Simulation summary

Crystal & Space group & Case & Theory & Remark & Result & lab value \\
\hline
PbY$_{6}$Ge$_{3}$Si$_{4}$ & P1 & - & r2SCAN & - & density of states within about 0.4 eV of the Fermi energy 0.404 states/eV per atom & - \\
In$_{6}$TeSe$_{2}$S$_{3}$ & P3m1 & uniaxial [11$\bar{2}$0] strain of -3% & HSE06+D3 & - & lattice parameter a 3.995 Å; length of lattice vector c 25.74 Å; ρ$_{calc}$ 5.098 g/cm^3; average nearest-neighbor distance 2.599 Å; shortest In–X distance (X in the first shell) 2.529 Å; maximum first-shell bond length around indium 2.797 Å & - \\
ZrBaAs$_{2}$ & P6$_{3}$/mmc & ε$_{biax}$ = -0.5% in the (10$\bar{1}$0) plane & PBEsol & - & computed E$_{g}$ 0.00 eV & - \\
selenium & R$\bar{3}$m & at a pressure of 4 GPa & vdW-DF3-opt1 & - & V/N 22.4 Å³ per atom & Se (P21/c) at ambient pressure: volume 30.13 Å³/atom (diffraction) \\
AlPd$_{7}$ & I4/mmm & ε$_{biax}$ = -1.6% in the (001) plane & PBEsol & - & V/N 14.2 Å³ per atom & - \\
Cu$_{2}$BaO$_{2}$ & I4$_{1}$/amd & ε$_{biax}$ = +3% in the (001) plane & CHGNet 0.3.0 (machine-learned potential) & - & V/N 17.4 Å³ per atom & unstrained Cu2BaO2 (I41/amd): volume 16.48 Å³/atom (diffraction) \\
CuZr$_{3}$ & Pm$\bar{3}$m & - & LAK & doubtful: it includes the strain energy of another functional's geometry & enthalpy of formation 0.15 eV per atom & - \\
ZrMgNa$_{2}$SeS$_{3}$ & Pm & - & PET-OMAD-S (machine-learned potential) & - & V/N 20.5 Å³ per atom & - \\
Hg$_{2}$Cd$_{2}$S$_{3}$Te & Pmmm & - & TM & - & enthalpy of formation -0.27 eV per atom & - \\
In$_{5}$N$_{2}$P$_{3}$ & Imm2 & - & PET-OMat-S (machine-learned potential) & - & bulk modulus 72 GPa & - \\
PtCdLa$_{2}$O$_{6}$ & R$\bar{3}$ & uniaxial [1$\bar{1}$00] strain of +1.2% & r2SCAN & - & V/N 13.8 Å³ per atom & - \\
Cu$_{4}$Cd$_{3}$Rh & I4/mmm & - & HSE06 & - & lowest zone-center optical phonon frequency (negative if imaginary) 66.03 cm^-1 & - \\
ScHfN & P-6m2 & at 2.5 GPa & OFR2 & - & density of states within about 0.2 eV of the Fermi energy 0.364 states/eV per atom & - \\
TiAgLaO$_{4}$ & P4/nmm & at a pressure of 9 GPa & vdW-DF-C09 & - & computed E$_{g}$ 1.71 eV & - \\
Sn$_{2}$KAs$_{2}$ & R$\bar{3}$m & - & PET-MAD-S 1.6 (machine-learned potential) & - & bulk modulus 37 GPa & - \\
GaV$_{2}$Cl$_{6}$ & C2/m & - & r²SCAN+rVV10 & - & largest local magnetic moment (spin contribution) 2.481 Bohr magnetons & - \\
CoCdF$_{5}$ & Immm & FM spin arrangement & r2SCAN & - & magnetic moment per atom 0.57 μB per atom & - \\
RbNaRhF6 & P312 & - & PBEsol & - & isotropic aggregate V$_{S}$ 1.651 km/s; Debye temperature from elastic wave velocities 209.4 K & - \\
NiAg$_{8}$ & I4/mmm & - & LDA & - & density of states within about 0.2 eV of the Fermi energy 0.321 states/eV per atom & - \\
Ga$_{2}$Ca$_{2}$O$_{5}$ & Ima2 & ε$_{biax}$ = -1% in the (001) plane & r2SCAN & - & E$_{strained}$ − E$_{unstrained}$ 2.466 meV per atom; mean in-plane stress (negative in compression) -3.054 GPa & - \\
CoMn$_{5}$ & P$\bar{6}$2m & - & MS-B86bl & - & density of states within about 0.2 eV of the Fermi energy 1.202 states/eV per atom & - \\
Sn$_{3}$Pd$_{2}$Ni$_{6}$Sb & Pmm2 & uniaxial [001] strain of -0.5% & r2SCAN & - & V/N 16.0 Å³ per atom & - \\
3R-copper indium oxide & - & - & optB86b-vdW & doubtful & reciprocal of the direction-averaged inverse hole effective mass 3.481 m0 & - \\
Fe3SnTe2 & P63/mmc & - & rVV10 & - & bulk modulus 50 GPa & - \\